Simulation summary

CsRbO2Cl [Cm], (010) face, 9.7 Å slab by GGA-PBEsol -> theoretical Eg 0.0 eV
GaAlAsSb [Pmm2], (010) surface, 18.8 Å film by HISS -> theoretical Eg 1.3 eV
SrCu2Se2 [P-3m1], (11-20) surface, 10.3 Å film by rev-vdW-DF2 -> theoretical Eg 0.6 eV
Ta5Ru3 [P4/mmm], (110) surface, 11.2 Å film by HISS -> theoretical Eg 0.0 eV
Zr2CoNiSi2 [Pmc21] by MS-PBEl -> theoretical Eg 0.0 eV
RbLiBr2 [Immm], (100) face, 10.7 Å slab by GGA-PBEsol -> theoretical Eg 3.9 eV
NbPd2 [I4/mmm], (110) face, 4.7 Å slab by HSE06 -> theoretical Eg 0.0 eV
Lu3InO6 [R-3] by GGA-PBEsol -> theoretical Eg 3.1 eV
Y6Rh5Cu [Cmmm], (010) face, 14.3 Å slab by LDA -> theoretical Eg 0.0 eV
SnZrBr6 [C2/m], sheet, 1L nanosheet by HISS+SOC -> theoretical Eg 3.0 eV
RbAlSbH [R3m], (11-20) face, 17.5 Å slab by HSE06 -> theoretical Eg 1.9 eV
NiTaO4 [I41md] by HSE06 -> theoretical Eg 2.4 eV
Ru2CuAl3, (010) film, approximately 12 Å thick, {110} in cubic notation by HSE06 -> theoretical Eg 0.0 eV
RuCo2Ni2RhAl6 [Pmm2] by PBEsol+DMFT -> theoretical Eg 0.0 eV
CaMnFeGe2 [I-4m2] by r²SCAN -> theoretical Eg 0.0 eV
SrLa7 [Immm], (100) surface, 9.2 Å film by HSE06 -> theoretical Eg 0.0 eV
YS, (001) film, roughly 11 Å in thickness, outermost Y sites occupied by Lu by HSE06 -> theoretical Eg 0.0 eV
LiCaSb [Pnma], (001) face, 16.4 Å slab by HSE12 -> theoretical Eg 1.3 eV
BaSr3N2FBr [P2/m] by HSE06 -> theoretical Eg 2.6 eV
Nb4Pt [Fmmm], (100) face, 3.4 Å slab by HSE06 -> theoretical Eg 0.0 eV
WPd3 [I4/mmm], (100) face, 3.8 Å slab by HSE06 -> theoretical Eg 0.0 eV
AgCl [R3m], (11-20) surface, 8.4 Å film by TASK -> theoretical Eg 2.9 eV [measured: bulk AgCl (phase not stated): band gap 3.2 eV (50 K)]
HfCuZn [P-62m], (10-10) face, 17.5 Å slab by HSE12 -> theoretical Eg 0.0 eV
Pt2PdIn4, (10-11) film, about 7 Å thick (on the ordered crystal's own axes), with Ga for the outermost In by HSE06 -> theoretical Eg 0.0 eV
Rh4NiSi2 [R-3m], (10-11) face, 10.3 Å slab by HSE06 -> theoretical Eg 0.0 eV
RhNi4Al5 [P4/mmm], (110) surface, 8.2 Å film by SG4 -> theoretical Eg 0.0 eV
W4S3Te5 [Cm] by HSE06 -> theoretical Eg 1.1 eV
Au5Ag4Al [P4/mmm] by GGA-PBEsol -> theoretical Eg 0.0 eV
Ba2V2O7 [C2/m] by GW (G0W0 from r²SCAN) -> theoretical Eg 6.0 eV [measured: Ba2V2O7 (P-1): band gap 3.09 eV (powder, UV-visible absorption edge)]
Sr3YAu4Al4 [Pm] by v2-sregTM -> theoretical Eg 0.0 eV
MgTaPt2 [P4/mmm] by HISS+SOC -> theoretical Eg 0.0 eV
211 MAX phase Hf2AlC, (11-20) face, 6.5 Å slab by HSE06 -> theoretical Eg 0.0 eV